According to DFT (PBEsol), ordered Al0.625Ga0.375P0.5As0.5 (P1) (-3% uniaxial strain along [100]) has a unit-cell parameter a of 6.755 Å, a cell parameter along the b axis of 7.094 Å, a c of 7.313 Å, a theoretical density of 4.631 g/cm³, an average nearest-neighbor distance ⟨dNN⟩ of 2.500 Å and a min. As–1NN distance of 2.548 Å. At the HSE06 hybrid DFT level, ordered Ga0.8Al0.2As0.6Sb0.4 (Imm2) shows a unit-cell parameter a of 4.149 Å, a cell parameter along the b axis of 4.150 Å, a c of 29.24 Å, a theoretical density of 5.107 g/cm³, an average nearest-neighbor distance ⟨dNN⟩ of 2.526 Å and a min. Al–1NN distance of 2.483 Å. At the r2SCAN meta-GGA level, TiRu5Al4 (P4/mmm) shows a unit-cell parameter a of 3.010 Å, a c of 14.93 Å, a theoretical density of 8.116 g/cm³, an average nearest-neighbor distance ⟨dNN⟩ of 2.595 Å, a min. Ti–1NN distance of 2.618 Å and a maximum distance from Ti to its first-shell neighbors of 2.618 Å. At the r2SCAN meta-GGA level, RhAu8 (I4/mmm) (+1.5% uniaxial strain along [001]) shows a unit-cell parameter a of 8.575 Å, a c of 4.197 Å, a theoretical density of 18.06 g/cm³, an average nearest-neighbor distance ⟨dNN⟩ of 2.824 Å, a min. Rh–1NN distance of 2.834 Å and a maximum distance from Rh to its first-shell neighbors of 2.891 Å. At the r2SCAN+D3(BJ) level, C5H6N2O4 (P-1) (at 6 GPa) shows a unit-cell parameter a of 3.210 Å, a cell parameter along the b axis of 9.424 Å, a c of 9.635 Å, a theoretical density of 2.050 g/cm³ and an average nearest-neighbor distance ⟨dNN⟩ of 1.102 Å. At the r2SCAN meta-GGA level, the Ni-Au-Cu-Sn compound Ni3AuCu2Sn2 (Amm2) (+1% uniaxial strain along [001]) shows a unit-cell parameter a of 4.276 Å, a cell parameter along the b axis of 5.608 Å, a c of 9.460 Å, a theoretical density of 10.80 g/cm³, an average nearest-neighbor distance ⟨dNN⟩ of 2.588 Å and a min. Cu–1NN distance of 2.510 Å. According to r2SCAN meta-GGA, ordered Hf0.5Zr1.5NiGeSi (Cm) (-4.5% biaxial strain in the (010) plane) has a unit-cell parameter a of 9.388 Å, a cell parameter along the b axis of 4.065 Å, a c of 9.165 Å, a theoretical density of 8.297 g/cm³, an average nearest-neighbor distance ⟨dNN⟩ of 2.454 Å and a min. Hf–1NN distance of 2.666 Å. At the r2SCAN meta-GGA level, the Pt-Cd-In compound Pt10CdIn (Cmmm) shows a unit-cell parameter a of 4.015 Å, a cell parameter along the b axis of 12.05 Å, a c of 7.884 Å, a theoretical density of 18.97 g/cm³, an average nearest-neighbor distance ⟨dNN⟩ of 2.789 Å and a min. In–1NN distance of 2.810 Å. According to DFT (PBEsol), the Co-Ag-Ni-Cu compound CoAg2Ni6Cu6 (Fmm2) has a unit-cell parameter a of 3.622 Å, a cell parameter along the b axis of 10.88 Å, a c of 17.68 Å, a theoretical density of 9.613 g/cm³, an average nearest-neighbor distance ⟨dNN⟩ of 2.459 Å and a min. Ag–1NN distance of 2.529 Å. According to HSE06 hybrid DFT, ordered PbS0.625Se0.125Te0.25 (P2/m) (+4.5% uniaxial strain along [001]) has a unit-cell parameter a of 7.438 Å, a cell parameter along the b axis of 4.262 Å, a c of 15.03 Å, a theoretical density of 7.622 g/cm³, an average nearest-neighbor distance ⟨dNN⟩ of 3.023 Å and a min. S–1NN distance of 2.976 Å. According to r2SCAN meta-GGA, the Cu-In-Bi compound Cu3In2Bi (Amm2) has a unit-cell parameter a of 4.238 Å, a cell parameter along the b axis of 4.238 Å, a c of 13.13 Å, a theoretical density of 8.859 g/cm³, an average nearest-neighbor distance ⟨dNN⟩ of 2.643 Å and a min. Bi–1NN distance of 2.859 Å. At the DFT (PBEsol) level, Co2B (dicobalt boride) (I4/mcm) (+0.5% uniaxial strain along [110]) shows a unit-cell parameter a of 4.910 Å, a c of 4.176 Å, a theoretical density of 8.491 g/cm³, an average nearest-neighbor distance ⟨dNN⟩ of 2.101 Å, a min. Co–1NN distance of 2.103 Å and a maximum distance from Co to its first-shell neighbors of 2.653 Å. Experimentally, unstrained Co2B (I4/mcm) has a = 5.006 Å (295 K, powder XRD). Experimentally, unstrained Co2B (tetragonal, I4/mcm) has a density of 8.05 g/cm³. According to r2SCAN+rVV10, lead tin sulfide (Pb2SnS3) (Amm2) (-1% uniaxial strain along [001]) has a unit-cell parameter a of 12.59 Å, a cell parameter along the b axis of 4.113 Å, a c of 11.57 Å, a theoretical density of 6.974 g/cm³, an average nearest-neighbor distance ⟨dNN⟩ of 2.648 Å and a min. Sn–1NN distance of 2.527 Å. At the HSE06+D3 level, C10H12N2O4 (P-1) shows a unit-cell parameter a of 4.898 Å, a cell parameter along the b axis of 6.295 Å, a c of 8.137 Å, a theoretical density of 1.526 g/cm³ and an average nearest-neighbor distance ⟨dNN⟩ of 1.132 Å. As measured, C10H12N2O4 (P-1) has a = 4.954, b = 6.419, c = 8.418 Å (single crystal, 294 K, single-crystal X-ray diffraction, on the paper's own axes). At the r2SCAN+rVV10 level, ordered ZrPtSe2.5Te1.5 (Pm) (+1.6% uniaxial strain along [100]) shows a unit-cell parameter a of 6.393 Å, a cell parameter along the b axis of 3.816 Å, a c of 12.53 Å, a theoretical density of 7.341 g/cm³, an average nearest-neighbor distance ⟨dNN⟩ of 2.608 Å and a min. Se–1NN distance of 2.538 Å. According to r2SCAN meta-GGA, lanthanum lutetium tantalum oxide (LaLu2TaO7) (Cmcm) (-0.75% biaxial strain in the (001) plane) has a unit-cell parameter a of 7.425 Å, a cell parameter along the b axis of 10.39 Å, a c of 7.572 Å, a theoretical density of 8.889 g/cm³, an average nearest-neighbor distance ⟨dNN⟩ of 2.080 Å and a min. Ta–1NN distance of 1.975 Å. At the r2SCAN meta-GGA level, the Ti-Au compound TiAu4 (Pnma) shows a unit-cell parameter a of 4.981 Å, a cell parameter along the b axis of 4.816 Å, a c of 14.17 Å, a theoretical density of 16.33 g/cm³, an average nearest-neighbor distance ⟨dNN⟩ of 2.784 Å and a min. Au–1NN distance of 2.761 Å. According to DFT (PBEsol), MgZnSSe (Pm) (-0.8% biaxial strain in the (001) plane) has a unit-cell parameter a of 5.620 Å, a cell parameter along the b axis of 3.948 Å, a c of 8.029 Å, a theoretical density of 3.742 g/cm³, an average nearest-neighbor distance ⟨dNN⟩ of 2.388 Å and a min. Mg–1NN distance of 2.427 Å. At the DFT (PBEsol) level, La8P3NS3 (R-3m) shows a unit-cell parameter a of 8.269 Å, a c of 20.06 Å, a theoretical density of 5.512 g/cm³, an average nearest-neighbor distance ⟨dNN⟩ of 2.791 Å, a min. S–1NN distance of 2.923 Å and a maximum distance from S to its first-shell neighbors of 2.937 Å. According to r2SCAN meta-GGA, orthorhombic lanthanum indium oxide (Pnma) (-1.2% biaxial strain in the (001) plane) has a unit-cell parameter a of 5.886 Å, a cell parameter along the b axis of 8.159 Å, a c of 5.804 Å, a theoretical density of 7.190 g/cm³, an average nearest-neighbor distance ⟨dNN⟩ of 2.207 Å and a min. La–1NN distance of 2.380 Å. Measurements on LaInO3 (Pnma) find a = 5.92, b = 8.2, c = 5.71 Å (polycrystal, 95% dense, powder X-ray diffraction, on the paper's own axes). According to r2SCAN meta-GGA, Ba6SiGeO2 (I-42m) (+3% uniaxial strain along [110]) has a unit-cell parameter a of 7.652 Å, a c of 10.71 Å, a theoretical density of 5.069 g/cm³, an average nearest-neighbor distance ⟨dNN⟩ of 2.861 Å, a min. Ge–1NN distance of 3.427 Å and a maximum distance from Ge to its first-shell neighbors of 3.826 Å. According to r2SCAN meta-GGA, InMgPd8Pt2Ge2 (I4/mmm) (+1.2% biaxial strain in the (001) plane) has a unit-cell parameter a of 5.725 Å, a c of 13.78 Å, a theoretical density of 11.22 g/cm³, an average nearest-neighbor distance ⟨dNN⟩ of 2.594 Å, a min. In–1NN distance of 2.835 Å and a maximum distance from In to its first-shell neighbors of 2.863 Å. At the r2SCAN meta-GGA level, the Mg-Pd-Ga compound MgPd2Ga (Fm-3m) shows a unit-cell parameter a of 6.200 Å, a theoretical density of 8.554 g/cm³ and an average nearest-neighbor distance ⟨dNN⟩ of 2.684 Å. According to r2SCAN meta-GGA, TiV2CrC4 (R3m) (-0.75% biaxial strain in the (0001) plane) has a unit-cell parameter a of 2.923 Å, a c of 29.05 Å, a theoretical density of 5.789 g/cm³, an average nearest-neighbor distance ⟨dNN⟩ of 2.063 Å, a min. Ti–1NN distance of 2.119 Å and a maximum distance from Ti to its first-shell neighbors of 2.125 Å.